According to LDA, ZnPbP2 [I-42d] (remark: without LO-TO splitting) has a top optical phonon of 351 cm-1.
According to WC, AgLaZnIn2 [I4mm] (on the lattice of MgLaZnIn2) has a density of states within about 0.2 eV of the Fermi level of 0.535 states/eV per atom.
At the PBEsol level, LaAg4In [F-43m] shows a volume of 20.4 Å³/atom.
According to PBEsol, reidite (ZrSiO4) (+0.8% equibiaxial strain in (001)) (remark: without LO-TO splitting) has a top optical phonon of 854 cm-1. When unstrained ZrSiO4 (I41/a) is measured, the highest zone-centre phonon is 887 cm⁻¹ (298 K, Raman).
According to HSE06, TiAg [Pm-3m] has a calculated band gap of 0.00 eV.
At the PBEsol level, Mg3GeSe4 [I-42m] shows a calculated smallest direct gap of 1.846 eV.
At the PBEsol level, CrAl [Cmcm] (remark: without LO-TO splitting) shows a top optical phonon of 448 cm-1.
According to PBEsol, BaScGeF [P4/nmm] (remark: without LO-TO splitting) has a top optical phonon of 250 cm-1.
According to MS-PBEl, TiO [P-6m2] has a density of states within about 0.2 eV of the Fermi level of 0.030 states/eV per atom.
According to SevenNet-0 (machine-learned potential), TiInSeS [R3m] (remark: without LO-TO splitting) has a top optical phonon of 301 cm-1.
According to HSE12s, L12 MnNi3 [Pm-3m] (uniaxially strained by +2% along [110], zero transverse strain) has a net moment of 1.80 μB/atom. When unstrained MnNi3 (Cu3Au type, Pm-3m) is measured, the saturation moment per atom is 1.1 μB (0 K, ordered).
At the PBEsol+DMFT level, FePd2Pt [P4/mmm] shows a calculated band gap of 0.00 eV.
At the r2SCAN+D3(BJ) level, K2SrSnS4 [I-42m] (-4.5% biaxial strain in the (001) plane) shows a static permittivity of 8.8.
According to PBEsol, chalcopyrite AgGaSe2 [I-42d] (+1.6% [110] uniaxial strain) has a calculated smallest direct gap of 0.229 eV. Experiment gives unstrained AgGaSe2 (chalcopyrite, I-42d) a band gap of 1.8 eV (298 K, direct).
According to PBEsol+SOC, Hf2GaN [P6_3/mmc] (remark: doubtful: it includes the strain energy of another functional's geometry) has an energy of formation of -1.26 eV/atom.
According to LDA, BaLaSi2 [Cmcm] has a density of states within about 0.2 eV of the Fermi level of 0.706 states/eV per atom.